First-principles data

crystal & symmetry & case & functional & result & lab value \\
\hline
Sn2FeNbO6 & Pmm2 & - & rev-vdW-DF2 & largest spin moment on one atom 3.879 μB & - \\
Pb3 Si3 Sn2 & No. 6 & - & r²SCAN & density of states within about 0.2 eV of the Fermi level 0.248 states/eV per atom & - \\
O6 Pb2 Sc1 V1 & No. 123 & - & PET-OMat-S (machine-learned potential) & volume 13.0 Å³/atom & - \\
low cristobalite (silica) & - & uniaxial strain ∥ [001]: +1% & non-SCC DFTB (tight binding) & lowest optical phonon at the zone centre (negative if imaginary) 26.71 cm⁻¹ & - \\
Al1 Br2 Cl2 Cu1 & No. 8 & - & PBE+D3(BJ) & mean electron effective mass 0.40 m_e & - \\
Ge1 Pd2 Pt2 Si3 & No. 6 & using the Pt2Ni2GeSi3 cell parameters & WC & density of states within about 0.2 eV of the Fermi level 0.239 states/eV per atom & - \\
N2 Ti1 W1 & No. 187 & biaxially strained by +2% in the (0001) plane & PBEsol & strain normal to the (0001) plane -1.293 % & - \\
Ca1 Mg4 Sr1 & No. 186 & biaxially strained by -4.5% in the (0001) plane & PBEsol & volume 27.4 Å³/atom & - \\
2H-silicon carbide & - & - & PBEsol & volume 10.4 Å³/atom & volume = 10.34 Å³/atom (diffraction) \\
La5 N4 P1 & No. 12 & - & PBE+D3 & volume 20.3 Å³/atom & - \\
C5 Mo2 Ta2 W1 & No. 156 & biaxially strained by +3% in the (0001) plane & PBEsol & lattice constant a 3.030 Å; lattice constant c 14.03 Å; density 11.88 g/cm³; mean distance to the nearest neighbour 2.223 Å; shortest distance from C to its first shell of neighbours 2.196 Å; longest distance from C to its first shell of neighbours 2.302 Å & - \\
Se5 Sn1 Te3 W3 & No. 6 & - & PBE+D3(BJ) & mean distance from the Sn site to its 6 nearest neighbours 2.745 Å & - \\